We ran LDA on RuNi2Si2 (space group I4/mmm) (remark: doubtful: it includes the strain energy of another functional's geometry) and found that its formation energy is -0.3 eV per atom.
We ran r2SCAN on Ta₂ZnO₆ (space group C2) (-2.4% (001) biaxial strain) and found that its volume is 12 Å³ per atom. Experiment gives unstrained Ta2ZnO6 (Pbcn) a volume of 11.32 Å³/atom (diffraction).
We ran rev-vdW-DF2 on CaB₂F₈ (space group P3̄m1) (remark: doubtful) and found that its volume is 12 Å³ per atom. In the lab, CaB2F8 (Pbca) shows a volume of 12.56 Å³/atom (diffraction).
We ran MACE-MPA-0 (machine-learned potential) on ZnSnCd₂O₄ (space group Imm2) and found that its lowest optical phonon at the zone centre (negative if imaginary) is -55.19 cm⁻¹.
When CuSiP2 (space group I-42d) (-3.6% uniaxial strain along [100], other dimensions held) is calculated with SG4, the calculated band gap is 0.0 eV.
We ran PET-OMat-S (machine-learned potential) on Ga₂Cu₂Dy (space group I4/mmm) and found that its lowest optical phonon at the zone centre (negative if imaginary) is 51.20 cm⁻¹.
When monoclinic BiSrO₃ (+3% (010) biaxial strain) is calculated with mBJ, the calculated smallest direct gap is 1.501 eV.
When C₅₂H₃₂N₆ (space group P1̄) (under 1 GPa) is calculated with DD-RSH-CAM, the calculated smallest direct gap is 3.620 eV.